At the DFT-HSE06 level, beta-gallium(II) sulfide in P63/mmc shows a calculated minimum direct energy gap of 2.635 eV. As measured, it has a smallest direct gap of 2.79 eV (powder, diffuse reflectance).
According to MACE-MPA-0 (machine-learned potential), GdHgAl in P63/mmc (remark: without LO-TO splitting) has a highest phonon wavenumber at q = 0 (without LO–TO splitting) of 264 1/cm.